We ran GGA-PBEsol on Nb2WVO8 (Cmm2) (remark: not the ground state) and found that its heat of formation is -2.4 eV per atom. We ran GFN1-xTB (tight binding) on 2H-WSSe (P63mc) (under 1 GPa pressure) and found that its average volume per atom is 17 Å3/atom. When InGaN2 (P3m1) ((0001) plane strained biaxially by +1%) is calculated with SevenNet-l3i5 (machine-learned potential), the strain energy is 2.409 meV per atom and the ⟨σ_∥⟩ (tension positive) is 2.736 GPa. When In3AlN4 (Pm) is calculated with GGA-PBE, the average volume per atom is 14 Å3/atom. When Hf2TaTiO8 (Pmm2) is calculated with r2SCAN+rVV10, the total magnetic moment per atom is 0.1 μB per atom. When WAlN2 (P3m1) is calculated with AM05, the theoretical VBM–CBM gap is 0.0 eV. We ran LDA (VWN) on SnCdSTe (R3m) (remark: doubtful) and found that its density of electronic states g(E) within roughly 0.2 eV on either side of the Fermi level is 0.116 states/eV per atom. When RuCoAl (Cmcm) ((001) plane strained biaxially by +3%) is calculated with GGA-PBEsol, the d_max from Ru to its first coordination shell is 2.994 Å and the strain perpendicular to the (001) plane is -1.913 %. When SnSiO4 (Cmmm) (-1.5% biaxial strain in the (001) plane, other dimensions held) is calculated with LDA, the lowest Γ-point phonon frequency excluding acoustic modes (imaginary reported as negative) is 107.9 cm⁻¹. We ran GW (G0W0@PBE) on WMoO6 (Pm) and found that its theoretical VBM–CBM gap is 2.8 eV. When Ga3AlO6 (Cm) (-3.6% [010] uniaxial strain) is calculated with PET-OMAD-S (machine-learned potential), the strain energy is 12.67 meV per atom and the uniaxial stress (tension positive) is -11.10 GPa. We ran vdW-DF-cx on wurtzite CdS (P63mc) ((10-10) plane strained biaxially by +2%) (remark: without LO-TO splitting) and found that its highest Γ-point phonon frequency is 289 cm⁻¹. Experimentally, CdS (F-43m) has a highest zone-centre phonon of 246 cm⁻¹ (film, 4.1 nm, 100 K, in situ resonant Raman). When Mo3IrO8 (R-3) ((0001) plane strained biaxially by -2.4%) is calculated with LDA, the total magnetic moment per atom is 0.2 μB per atom. We ran PET-OMat-S (machine-learned potential) on Ge4SnC3 (P3m1) (+1.5% biaxial strain in the (0001) plane) and found that its strain energy is 4.363 meV per atom and its ⟨σ_∥⟩ (tension positive) is 2.783 GPa. We ran revPBE on Ti6BSi2 (P-62m) and found that its theoretical VBM–CBM gap is 0.0 eV. When Pb2TiZrO6 (Pmm2) is calculated with optB88-vdW (remark: doubtful), the electron effective mass is 1.00 m₀. We ran GGA-PBE on CoAgAlAs (Pm) (-1.5% biaxial strain in the (001) plane) and found that its a is 6.529 Å, its b-axis length is 2.945 Å, its c is 6.735 Å, its crystal density is 7.237 g/cm3, its avg. NN distance r_NN is 2.445 Å and its min. Ag–1NN distance is 2.637 Å. We ran GGA-PBE on TcN (Pm-3m) (under 6 GPa pressure) and found that its a is 4.008 Å, its crystal density is 8.661 g/cm3, its avg. NN distance r_NN is 2.004 Å, its min. Tc–1NN distance is 2.004 Å, its d_max from Tc to its first coordination shell is 2.004 Å and its relative volume change is -1.747 %. We ran MACE-MPA-0 (machine-learned potential) on Hf3Nb3C4 (P3m1) (remark: without LO-TO splitting) and found that its highest Γ-point phonon frequency is 581 cm⁻¹. When HgSnS2 (P4/mmm) is calculated with MACE-MPA-0 (machine-learned potential), the Voigt–Reuss–Hill shear modulus is 17.30 GPa, the isotropic Young's modulus in the Voigt–Reuss–Hill (VRH) scheme is 46.79 GPa, the Poisson's ratio (Voigt–Reuss–Hill average) is 0.353, the longitudinal sound velocity v_l (polycrystalline) is 3.336 km/s, the isotropic aggregate V_S is 1.592 km/s and the Debye temperature from elastic wave velocities is 186.6 K. When Pd2Au3Ag (C2/m) ((001) plane strained biaxially by +1%) is calculated with TPSS, the density of electronic states g(E) within roughly 0.2 eV on either side of the Fermi level is 0.345 states/eV per atom. When Sr4ScNbO8 (C2/m) (+0.5% uniaxial strain along [010]) is calculated with GGA-PBE, the a is 13.39 Å, the b-axis length is 4.068 Å, the c is 8.113 Å, the crystal density is 4.865 g/cm3, the avg. NN distance r_NN is 2.147 Å and the min. Sr–1NN distance is 2.397 Å. We ran HSE06@PBE on a 2D sheet of In2GaSb3S9 and found that its theoretical VBM–CBM gap is 1.6 eV. We ran GGA-PBE on YCoS3 (Pm-3m) and found that its density of electronic states g(E) within roughly 0.2 eV on either side of the Fermi level is 1.067 states/eV per atom.